Simulation summary

tetragonal cadmium hafnium nitride (CdHfN2) in I41/amd
functional: PET-OMat-S (machine-learned potential)
VRH shear modulus G: 82.96 GPa
VRH Young's modulus: 214.2 GPa
C11: 311.9 GPa
C12: 163.8 GPa
C13: 119.5 GPa
C33: 185.7 GPa

spinel MgIn2O4 in Fd-3m
functional: M05
calculated band-gap energy: 4.6 eV

cubic intermetallic Ru3IrGa4 in Im-3m
functional: PET-OMAD-S (machine-learned potential)
mean atomic volume: 13 Å^3/atom

rhombohedral lanthanum lutetium silver sulfide (LaLu4AgS8) in R3m
functional: DFT-HSE06
heat of formation: -2.0 eV atom⁻¹

orthorhombic intermetallic Hf2TiZr6Ag3 in Cmmm, biaxially strained by +1.5% in the (001) plane
functional: DFT-PBEsol
remark: without LO-TO splitting
highest optical phonon frequency at Γ: 210 1/cm

Na2Pd3O4 in Immm, +1% uniaxial strain along [001]
functional: DFT-HSE06
calculated minimum direct band gap: 1.960 eV
energy relative to the unstrained structure: 0.390 meV atom⁻¹
uniaxial tensile stress (negative in compression): 1.008 GPa

monoclinic zinc lead bismuth antimonide (ZnPbBiSb) in Cc
functional: DFT-PBEsol
calculated band-gap energy: 0.0 eV

Bi2SiO5 in Cmc21
functional: DFT-r2SCAN
ε(0): 35
experimental value: static permittivity 30 (orthorhombic)

trigonal Hg2Mg2SSe3 in P3m1, biaxially strained by -1% in the (10-10) plane
functional: DFT-HSE06
c-axis lattice parameter: 13.64 angstrom
ρ: 5.576 g cm⁻³
mean nearest-neighbour distance: 2.557 angstrom
shortest bond length from S to its first coordination sphere: 2.449 angstrom
first-shell S bond distance (max.): 2.581 angstrom
strain along the (10-10) plane normal: 1.053 %

Cd4AsPAt2 in I-4
functional: r²SCAN-L
mean atomic volume: 35 Å^3/atom

hexagonal molybdenum mononitride (MoN) in P63/mmc, under an applied pressure of 1.5 GPa
functional: DFT-HSE06
density of states within about 0.2 eV of the Fermi energy: 0.274 states/eV per atom

trigonal potassium scandium sulfide (KScS2) in P-3m1
functional: DFT (LDA)
remark: without LO-TO splitting
highest optical phonon frequency at Γ: 350 1/cm

rhombohedral C2CdNiO6 in R-3, biaxially strained by +2% in the (0001) plane
functional: PBEsol+SOC
magnetization M: 0.2 μ_B/atom

hexagonal intermetallic ScTiAl6 in P-6m2
functional: PET-OMat-S (machine-learned potential)
mean atomic volume: 17 Å^3/atom

orthorhombic intermetallic RuIr2 in Cmcm, using the RuCu2 cell parameters
functional: DFT (LDA)
density of states within about 0.4 eV of the Fermi energy: 0.859 states/eV per atom

orthorhombic intermetallic TiCrRu4Ir2 in Cmmm
functional: DFT-PBEsol
heat of formation: -0.2 eV atom⁻¹

hexagonal intermetallic LaGa2 in P6/mmm
functional: DFT-PBEsol
mean atomic volume: 23 Å^3/atom
experimental value: volume 23.72 Å³/atom (293 K, diffraction)

monoclinic Br4ClI3Pb4 in Cm
functional: rVV10
mean atomic volume: 38 Å^3/atom

η-AuSn4 in Ccce
functional: WC
calculated band-gap energy: 0.0 eV

tetragonal molybdenum cobalt silicide (Mo4CoSi) in I422
functional: WC
density of states within about 0.2 eV of the Fermi energy: 1.012 states/eV per atom

AuSn2 in Pnnm
functional: DFT-r2SCAN
cell length a: 5.448 angstrom
b: 6.973 angstrom
c-axis lattice parameter: 4.001 angstrom
ρ: 9.492 g cm⁻³
mean nearest-neighbour distance: 2.735 angstrom
shortest bond length from Au to its first coordination sphere: 2.735 angstrom
experimental value: AuSn2 (ε, orthorhombic, Pbca): density 10.07 g/cm³

BaSn3Te4 in Pm-3m
functional: DFT (LDA)
mean atomic volume: 33 Å^3/atom

La2Ni2Al in Immm
functional: DFT-PBEsol
calculated band-gap energy: 0.0 eV

tetragonal ordered Ga0.8Al0.2Sb in I-4
functional: DFT (LDA)
transverse elastic wave velocity in the polycrystal: 2.502 km/s
Debye temperature from elastic wave velocities: 272.7 K